Computed values

Calculations on Al2DySi2 [P-3m1, #164] with DFT-r2SCAN yield an E_form of -0.42 eV/atom. Calculations on LiTiO2 [I41/amd] with DFT-r2SCAN yield an E_form of -2.87 eV/atom. Calculations on Ca2MnO5Ti [Ima2, #46] with r2SCAN+U yield an E_form of -3.05 eV/atom. Experimentally, O2Ru (P42/mnm) has a formation enthalpy of -305.1 kJ/mol (298 K, Kubaschewski thermochemical tables). Calculations on O2Ru [I4_1/amd, #141] with DFT-r2SCAN yield an E_form of -0.97 eV/atom. In experiments on ZrN (Fm-3m), the formation enthalpy is -365.3 kJ/mol (298 K, NIST-JANAF thermochemical tables). With DFT-r2SCAN, we obtain for ZrN [P63/mmc] an E_form of -1.95 eV/atom. With r2SCAN+rVV10, we obtain for AgCuGeHgS4 [I-4, #82] an E_form of -0.33 eV/atom. With DFT-r2SCAN, we obtain for SV3 [I-42m, #121] an E_form of -0.62 eV/atom. With r2SCAN+rVV10, we obtain for GaIn3P4 [P-43m, #215] an E_form of -0.04 eV/atom. In experiments on Al2TiO5 (Cmcm), the formation enthalpy is -2625.5 kJ/mol (298 K). With HSE06+D3, we obtain for beta-Al2TiO5 [Cmcm] an E_form of -3.19 eV/atom. With DFT-r2SCAN, we obtain for ZnMnF6 [R-3] an E_form of -2.66 eV/atom. With DFT-r2SCAN, we obtain for Au3MnPd4 [I4/mmm, #139] an E_form of -0.25 eV/atom. With DFT-r2SCAN, we obtain for B2MgNi5 [Immm, #71] an E_form of -0.24 eV/atom. With DFT-r2SCAN, we obtain for In17Tl2 [R-3m, #166] an E_form of 0.02 eV/atom. With DFT-r2SCAN, we obtain for In3Ir2Ti3 [P-62m, #189] an E_form of -0.62 eV/atom. Calculations on Te3Se [C2/m] with DFT-HSE06 yield an E_form of 0.18 eV/atom. With DFT-r2SCAN, we obtain for cubic Laves phase CaPt2 an E_form of -1.03 eV/atom. With DFT-r2SCAN, we obtain for O5SiSnSr [C2/c, #15] an E_form of -2.74 eV/atom. Calculations on CuHg2AlTe4 [I-4] with DFT-r2SCAN yield an E_form of -0.32 eV/atom. With r2SCAN+rVV10, we obtain for NbI2Cl2 [Immm] an E_form of -1.12 eV/atom. With DFT-r2SCAN, we obtain for Cu6Au5Si [Immm] an E_form of -0.02 eV/atom. With DFT-r2SCAN, we obtain for Li6Ir2Zn [R-3m] an E_form of -0.17 eV/atom. With DFT-r2SCAN, we obtain for B4MnTi3 [Pmmm, #47] an E_form of -0.87 eV/atom. With DFT-r2SCAN, we obtain for AsRhSb [P2_1/c, #14] an E_form of -0.56 eV/atom. With r2SCAN+U, we obtain for Li4Mn3Fe(BO3)4 [P1] an E_form of -2.39 eV/atom. In the lab, O8S2Zr (Pnma) shows a formation enthalpy of -2217.1 kJ/mol (298 K). Calculations on α-O8S2Zr with DFT-r2SCAN yield an E_form of -2.04 eV/atom. With DFT-r2SCAN, we obtain for MoTc [Pm-3m, #221] an E_form of 0.07 eV/atom. With r2SCANh, we obtain for Ba2ZnWO6 [Fm-3m] an E_form of -2.70 eV/atom. Calculations on AsIn3Se4Zn [P1, #1] with DFT-HSE06 yield an E_form of -0.64 eV/atom. Calculations on Ti3C2 MXene [P63/mmc] with DFT-r2SCAN yield an E_form of -0.81 eV/atom. Calculations on Al2CrTi3 [P-3m1, #164] with DFT-r2SCAN yield an E_form of -0.28 eV/atom. With DFT-r2SCAN, we obtain for O12Pb4TiZr3 [Pm, #6] an E_form of -2.66 eV/atom. Experimentally, AlFe3 (Fm-3m) has a formation enthalpy of -78 kJ/mol, or -0.202 eV/atom (assessed experimental data). With DFT-r2SCAN, we obtain for AlFe3 [Fm-3m, #225] an E_form of -0.14 eV/atom.